Computed values

Crystal	Symmetry	Case	experiment	Theory	Remark	Formation energy [eV/atom]
Ca4Mg3Cd intermetallic	#229	-	-	mBEEF	doubtful: it includes the strain energy of another functional's geometry	-0.15
sodium metasilicate	#36	-	formation enthalpy -1528 kJ/mol (298.16 K, crystalline)	SOGGA	-	-2.36
SnGeSi2C2	#25	(2,2) superlattice	-	DFT-r2SCAN	-	0.49
CdPbAsP	#81	(2,2) superlattice	-	SG4	-	0.15
Ni2SnSb	Amm2	-	-	DFT-PBEsol	-	-0.22
Ni2ZrTi intermetallic	#12	(2,2) superlattice	-	DFT-PBEsol	-	-0.41
Li2MnBr2Cl2	Pmm2	2 + 2 superlattice	-	WC	-	-1.41
HfPdRuCu intermetallic	#123	(2,2) superlattice	-	TM	-	-0.45
MnCu2Ag2ZnAl2	#123	(2,2) superlattice	-	MS0	doubtful: it includes the strain energy of another functional's geometry	-0.17
TiPdAu intermetallic	#65	(1,1) superlattice	-	DFT-r2SCAN	-	-0.61
Cs2Cd2SbBi	#99	-	-	PET-OMat-S (machine-learned potential)	-	-0.37
HfPd intermetallic	#129	-	HfPd (Cmcm): formation enthalpy -134.8 kJ/mol (high-temperature mixing calorimetry at 1400 K)	rSCAN	-	-0.66
Ti3Ag intermetallic	#223	-	-	DFT-HSE06	doubtful: it includes the strain energy of another functional's geometry	0.08
ScInN2	P-421m	2 + 2 superlattice	-	PET-OMat-S (machine-learned potential)	-	-0.80
Ni2GaSiGe2	P1	-	-	DFT-r2SCAN	-	-0.22
barium strontium magnesium sulfide Ba2SrMgS4	#10	-	-	MACE-MPA-0 (machine-learned potential)	-	-1.82
gold indium bismuth antimonide Au4In4BiSb	#164	(2,2) superlattice	-	DFT-r2SCAN	-	-0.14
tantalum gallium carbide Ta2GaC	#160	-	-	DFT-r2SCAN	-	-0.60
hafnium indium nitride HfInN2	#123	(1,1) superlattice	-	DFT-HSE06	doubtful: it includes the strain energy of another functional's geometry	-0.54
AlB2-type titanium diboride	#191	-	formation enthalpy -323.8 kJ/mol (298 K)	DFT-PBEsol	-	-1.12
chromium molybdenum germanide Cr3Mo3Ge2	#148	(2,2) superlattice	-	DFT-HSE06	-	0.31
vanadium indium carbide V2InC	#194	-	-	DFT-PBEsol	-	-0.44
MoWCr10	Pmmm	1 + 1 superlattice	-	SevenNet-0 (machine-learned potential)	-	-0.04
Fe3Co4Cu intermetallic	#123	-	-	MS-B86bl	doubtful: it includes the strain energy of another functional's geometry	-0.08
PtCo3 intermetallic	#221	-	-	DFT-r2SCAN	doubtful: it includes the strain energy of another functional's geometry	-0.09
MoWFe6 intermetallic	#38	(1,1) superlattice	-	PET-OMat-S (machine-learned potential)	-	0.06
LiYbAg2SbP	#156	(1,1) superlattice	-	DFT (LDA)	doubtful: it includes the strain energy of another functional's geometry	-0.54
ZrTaV2GeSi	#99	(1,1) superlattice	-	DFT-r2SCAN	-	-0.64
AgSbTe	Pnma	-	-	DFT-HSE06	doubtful: it includes the strain energy of another functional's geometry	-0.11
barium strontium oxide BaSrO4	#12	(1,1) superlattice	-	rSCAN	doubtful: it includes the strain energy of another functional's geometry	-2.05
Ni6CuAu intermetallic	#10	(1,1) superlattice	-	MACE-MPA-0 (machine-learned potential)	-	0.10
RbTlK2Cd2O4	P4mm	1 + 1 superlattice	-	DFT-PBEsol	-	-0.97